Calculated properties

LiInS$_2$ (#227) by r²SCAN => volume 18.8 Å³ per atom; vs experiment: LiInS2 (Pna21): volume = 22.43 Å³/atom (diffraction)
NiSO4 (Cmcm) by r²SCAN => volume 10.6 Å³ per atom; vs experiment: volume = 10.68 Å³/atom (diffraction)
SrLaNb2O3N3 (Pm) by HSE06 => volume 13.3 Å³ per atom
Ca$_3$YO$_4$ (#166) by r²SCAN => volume 13.8 Å³ per atom
NaBa3O2 (Pmmn) by r²SCAN => volume 41.1 Å³ per atom
NaGaSi$_7$ (#12) by r²SCAN => volume 19.9 Å³ per atom
Os$_4$Ge$_3$Si (#146) by r²SCAN => volume 14.4 Å³ per atom
SmTaO$_4$ (#36) by r²SCAN => volume 13.3 Å³ per atom